Simulation summary

[PBEsol] Ge₅Si (P3m1), P-on-Si substitution (P_Si), 1 in 4: lattice parameter a = 4.002 Å, unit cell dimension c = 9.720 Å, mean distance between the dopant and its 4 nearest neighbours = 2.435 Å, volume change per atom = 0.948 %
[r²SCAN] CsYHgSe₃ (Cmcm): lattice parameter a = 4.273 Å, length of lattice vector b = 16.15 Å, unit cell dimension c = 11.12 Å, calculated density = 5.706 g/cm^3, mean NN distance = 2.855 Å, mean separation ⟨d⟩ between selenium and its 3 closest neighbors = 2.810 Å [experiment: a = 4.223, b = 15.839, c = 10.997 Å (153 K, diffraction, on the paper's own axes), density 5.954 g/cm³ (orthorhombic, single crystal, 153 K, calculated from X-ray cell)]
[PBE] ordered AlSb₀.₅As₀.₅ (P4̄m2): lattice parameter a = 4.231 Å, unit cell dimension c = 5.981 Å
[PBEsol] TiVRuC (P-3m1), Se substituting for C (next to 6 Ti), 1 in 8: lattice parameter a = 2.929 Å, unit cell dimension c = 13.04 Å, mean distance between the dopant and its 6 nearest neighbours = 2.296 Å, volume change per atom = 3.653 %
[PBE] Al (aluminum): lattice parameter a = 4.040 Å [experiment: a = 4.05 Å]
[PBE] ScGaAlN3 (P3m1), Cd substituting for Ga (site 2 of 2), 1 in 6: lattice parameter a = 3.305 Å, unit cell dimension c = 15.96 Å, mean distance between the dopant and its 4 nearest neighbours = 2.240 Å, volume change per atom = 2.003 %
[r²SCAN] PaC₂ (protactinium dicarbide) (I4/mmm): lattice parameter a = 3.623 Å, unit cell dimension c = 6.095 Å, calculated density = 10.59 g/cm^3, mean NN distance = 1.696 Å, shortest nearest-neighbor distance = 1.360 Å [experiment: a = 3.61, c = 6.11 Å (tetragonal)]
[LDA] Bi2Sb2STe5 (P1): lattice parameter a = 4.213 Å, length of lattice vector b = 7.313 Å, unit cell dimension c = 10.14 Å, calculated density = 7.286 g/cm^3, mean NN distance = 2.913 Å, mean separation ⟨d⟩ between sulfur and its 3 closest neighbors = 2.711 Å
[PBEsol] ordered Mg₀.₂₅Zn₀.₇₅O (Pm), N-on-O substitution (N_O) (site 3 of 4), 12.5% N: lattice parameter a = 5.179 Å, length of lattice vector b = 3.262 Å, unit cell dimension c = 5.629 Å, mean distance between the dopant and its 4 nearest neighbours = 1.964 Å, volume change per atom = 0.237 %
[r2SCAN+rVV10] ScGeSbTe4 (R3m): lattice parameter a = 4.172 Å, unit cell dimension c = 41.99 Å
[PBE] Al₃PAs₂ (P3m1): lattice parameter a = 4.002 Å, unit cell dimension c = 9.805 Å
[PBE] In2S3 (R-3c), Pb substituting for In, 1 in 12: lattice parameter a = 6.690 Å, unit cell dimension c = 17.98 Å, mean distance between the dopant and its 6 nearest neighbours = 2.819 Å, volume change per atom = 1.877 %
[PBEsol] MgPbZr₂S₆ (Pm), Ta-on-Zr substitution (Ta_Zr), 1 in 6: lattice parameter a = 4.380 Å, length of lattice vector b = 9.877 Å, unit cell dimension c = 6.199 Å, mean distance between the dopant and its 5 nearest neighbours = 2.403 Å, volume change per atom = -1.095 %
[PBEsol] Pt₃Zn₃Ge₂ (Pm): lattice parameter a = 5.444 Å, length of lattice vector b = 3.967 Å, unit cell dimension c = 5.778 Å, β (conventional cell) = 90.79 degrees
[r2SCAN+D3(BJ)] α-arsenic triselenide: lattice parameter a = 4.338 Å, length of lattice vector b = 9.997 Å, unit cell dimension c = 12.79 Å, calculated density = 4.908 g/cm^3, mean NN distance = 2.406 Å, β (conventional cell) = 109.3 degrees [experiment: a = 4.284 Å (X-ray diffraction, on the paper's own axes), density 4.85 g/cm³ (monoclinic, single crystal, 293 K)]
[r2SCAN+D3(BJ)] TaMoS₂Se₂ (P6̄m2): lattice parameter a = 3.312 Å, unit cell dimension c = 12.58 Å